{"formula": "vacancy-ordered double perovskite Cs2TiCl6", "case": "external pressure of 3 GPa", "xc": "DFT-PBEsol", "lattice constant a [Å]": 9.679, "crystal density [g cm⁻³]": 3.856, "average nearest-neighbor distance ⟨dNN⟩ [Å]": 2.570, "shortest Cl–neighbor distance in the first coordination shell [Å]": 2.327, "longest Cl–neighbour distance in the first coordination sphere [Å]": 2.327, "dilatation ΔV/V [%]": -13.97, "experimental value": "Cs2TiCl6 (Fm-3m) at ambient pressure: a = 10.24 Å, density 3.28 g/cm³ (298 K)"}
{"formula": "MgZnSi2O6", "sg": "R3", "case": "at 6 GPa", "xc": "DFT (r2SCAN)", "calculated direct band gap [eV]": 5.866}